Q: What does r2SCANh give for the potassium sodium aluminum phosphide K2NaAlP2 in Ibam?
A: The formation energy is -0.7 eV per atom.

Task: estimate the r2SCAN result for the Ca-Zn compound CaZn2 in Imma.
Answer: formation energy -0.3 eV per atom
Measurements on it find a formation enthalpy of -22.5 kcal/mol (298 K).

Q: What does r2SCAN give for Na5AuAs2 in R-3m?
A: The volume is 23 Å³ per atom.

Q: What does r2SCAN+U fit to orders, Monte Carlo give for the potassium palladium chromium fluoride KPdCrF6 in F-43m?
A: The Curie temperature by the fit to orders is 159 K.

Q: What does r2SCAN give for the yttrium cobalt aluminum germanide Y3CoAl3Ge2 in P-62m?
A: The density is 5.31 g/cm³, the energy above competing phases is -11 meV/atom, the cohesive energy is 4.73 eV/atom and the states at Fermi level is 0.27 per eV per atom.

Task: estimate the r2SCAN+U result for the calcium iron oxide Ca2Fe3O7 in P-1.
Answer: density 4.64 g/cm³ and energy above competing phases 46 meV/atom

Task: estimate the HSE06 result for Lu2O2(SeO3) in P21/c.
Answer: volume 14 Å³ per atom

Q: What does HSEsol give for Cd2SiTe4 in I-42m?
A: The theoretical least direct gap is 2.43 eV and the density is 5.41 g/cm³.

Q: What does r2SCAN+rVV10 give for the thallium zinc telluride Tl2ZnTe4 in I-42d?
A: The volume is 34 Å³ per atom.

Q: What does r2SCAN+U give for the titanium tantalum oxide TiTaO4 in Cmmm?
A: The formation energy is -3.2 eV per atom.

Task: estimate the r2SCAN result for ScCrO3 in R3c.
Answer: volume 11 Å³ per atom

Q: What does the Hubbard-I limit (on PBEsol, with multiplets scaled to measurement) give for SmBiPo in P4/nmm?
A: The height of the empty 4f level above the Fermi level is 0.82 eV and the valence of the lanthanide in the Hubbard-I limit is 3.